First-principles data

We ran DFT (LDA) on CoNi2Si6 (P-3m1) (+0.75% biaxial strain in the (0001) plane) and found that its density of states within about 0.2 eV of the Fermi level is 0.203 states/eV per atom.
When C4 Nb1 Ta2 Ti1 (R3m) is calculated with DFT (r2SCAN), the density of states within about 0.2 eV of the Fermi level is 0.294 states/eV per atom.
We ran DFT-PBE on In3 Sb1 (Pmm2) (-3.6% isotropic strain within the (100) plane) (remark: doubtful) and found that its density of states within about 0.2 eV of the Fermi level is 0.516 states/eV per atom, its mean Fermi velocity is 7.506 10⁵ m/s and its energy relative to the unstrained cell is 18.19 meV/atom.
When Ge3C (P3m1) (at 8 GPa) is calculated with DFT-PBE, the density of states within about 0.2 eV of the Fermi level is 0.145 states/eV per atom.
We ran DFT-PBE on MnP-type WP (Pnma) (-1% uniaxial strain along [100]) and found that its density of states within about 0.2 eV of the Fermi level is 0.412 states/eV per atom, its energy relative to the unstrained cell is 1.101 meV/atom and its uniaxial stress, positive in tension is -2.479 GPa.
We ran DFT-PBE on Ge2 Si1 Zr1 (P3m1) and found that its density of states within about 0.2 eV of the Fermi level is 0.411 states/eV per atom and its mean Fermi velocity is 2.021 10⁵ m/s.
Measurements on Mo (Im-3m) find a shear modulus of 116 GPa (bcc), a Young's modulus of 324 GPa (bcc), a C11 of 465 GPa (body-centered cubic, quoted earlier experiment) and a C12 of 172 GPa (cubic, single crystal, 298 K, adiabatic). When Mo is calculated with DFT-PBEsol, the density of states within about 0.2 eV of the Fermi level is 0.619 states/eV per atom, the mean Fermi velocity is 8.044 10⁵ m/s, the shear modulus (Hill average) is 129.2 GPa, the Young's modulus (Hill average) is 335.8 GPa, the elastic constant C11 is 497.0 GPa and the elastic constant C12 is 171.6 GPa.
We ran revTPSS on Mo1 N2 Zr1 (P$\bar{3}$m1) (at p = 7.5 GPa) and found that its density of states within about 0.2 eV of the Fermi level is 0.293 states/eV per atom.